First-principles data

La1 Nb2 O8 Y1 [C2], +4.5% biaxial strain in the (010) plane by HSE06@PBE → calculated VBM–CBM gap 5.4 eV
Mn1 Nb1 Zr1 [Imma], +1.6% uniaxial strain along [001] by SCAN → calculated VBM–CBM gap 0.0 eV
blue gold (AuIn2) by MACE-MPA-0 (machine-learned potential) → K0 52 GPa
ordered CuS0.75Se0.25 [P3m1], at 3 GPa by PBEsol → mean atomic volume 17 A^3/atom
ordered In0.5Ga0.5Sb [F-43m] by WC → mean atomic volume 32 A^3/atom
YGaAl2N4 [P-42m], +3.6% shear strain between [110] and [001] by TPSS → electron band mass 0.23 m0
B2 CoFe [Pm-3m], -1% biaxial strain in the (001) plane by PBEsol → electronic DOS in a window of about ±0.2 eV centered on the Fermi energy 0.770 states/eV per atom, avg. Fermi velocity vF 3.659 10⁵ m/s, spin polarisation near the Fermi level -59.83 %, largest on-site spin moment 2.695 μ_B, strain energy per atom 1.918 meV/atom, average in-plane stress (σxx + σyy)/2 (tensile > 0) -2.644 GPa; vs observed: unstrained CoFe (CuZn type, Pm-3m): ordered moment = 3 μB (for Fe, ordered state)
ordered Ta0.5Nb0.5Al3 [C2/m] by PBEsol → volumetric mass density 5.790 g/cm3, mean nearest-neighbour distance 2.704 Å, unit-cell parameter a 9.353 Å, b-axis lattice constant 3.827 Å, unit-cell edge length c 7.653 Å, lattice angle β of the conventional cell 114.2 degrees
Ba1 Nb2 O6 Pb1 [P4mm], -1% biaxial strain in the (001) plane by PBEsol → strain along the (001) plane normal 0.571 %
Co2 Ni3 Si10 [Immm] by MACE-MPA-0 (machine-learned potential) → GH 63.81 GPa, VRH-averaged elastic modulus E 171.8 GPa, Poisson's ratio νH in the Hill approximation 0.346, longitudinal wave velocity of the polycrystalline aggregate 7.504 km s⁻¹, vt (polycrystal) 3.637 km s⁻¹, θD from elastic constants 515.0 K
orthorhombic GeS [Pnma] by GW (G₀W₀@PBE) → calculated minimum direct band gap 1.532 eV; vs observed: smallest direct gap = 1.59 eV (single crystal, 295 K, photoreflectance)
As2 Ga1 In4 P3 [R3m] by PBE+D3 (remark: without LO-TO splitting) → top zone-centre optical mode 326 cm⁻¹
As1 Ca2 H1 [P-6m2], at 6 GPa by LDA → mean atomic volume 24 A^3/atom
Al2 B4 N5 P1 [P3m1] by r²SCAN → volumetric mass density 3.191 g/cm3, mean nearest-neighbour distance 1.662 Å, unit-cell parameter a 2.668 Å, unit-cell edge length c 16.73 Å, average B-site bond length (first coordination sphere) 1.611 Å
ordered InSe0.25S0.75 [Pm], +2.4% shear strain between [001] and [010] by WC (remark: doubtful: the k-points may have missed a band edge, or a crossing of bands) → calculated VBM–CBM gap 0.8 eV
C1 F1 K1 O3 Sr1 [P-6m2], +4.5% uniaxial strain along [0001] by r²SCAN → mean atomic volume 17 A^3/atom; vs observed: unstrained C1 F1 K1 O3 Sr1 (P-6m2): volume = 16.07 Å³/atom (293 K, diffraction)
Ag2 As1 I1 Pb1 [P3m1], -0.75% biaxial strain in the (0001) plane by MACE-MPA-0 (machine-learned potential) (remark: without LO-TO splitting) → top zone-centre optical mode 170 cm⁻¹
TiTaC2 [P4/mmm] by PBE → electronic DOS in a window of about ±0.2 eV centered on the Fermi energy 0.300 states/eV per atom, avg. Fermi velocity vF 6.748 10⁵ m/s, GH 217.9 GPa, VRH-averaged elastic modulus E 523.1 GPa, elastic stiffness coefficient c11 569.6 GPa, elastic stiffness coefficient c12 187.1 GPa
InGaAl2O6 [Cm], -3% uniaxial strain along [100], other dimensions held by PBE+D3 (remark: doubtful) → harmonic mean of the directional hole effective masses 0.875 m0
PbGe4Se2Te3 [Cm] by PW91 → calculated minimum direct band gap 0.304 eV
Au1 F4 Sc1 [R-3m] by r²SCAN → electron band mass 0.68 m0
Pb2HfTiO6 [Pmm2], +1.5% uniaxial strain along [010] by r2SCANh → calculated VBM–CBM gap 3.5 eV
wurtzite cadmium sulfide [P63mc], +3% uniaxial strain along [11-20], other dimensions held by MACE-MPA-0+D3(BJ) (machine-learned potential) (remark: without LO-TO splitting) → top zone-centre optical mode 277 cm⁻¹; vs observed: CdS (F-43m): highest zone-centre phonon = 246 cm⁻¹ (film, 4.1 nm, 100 K, in situ resonant Raman)
SrCaNCl [R3m], +1.2% biaxial strain in the (0001) plane by PBE → strain energy per atom 2.328 meV/atom, average in-plane stress (σxx + σyy)/2 (tensile > 0) 1.434 GPa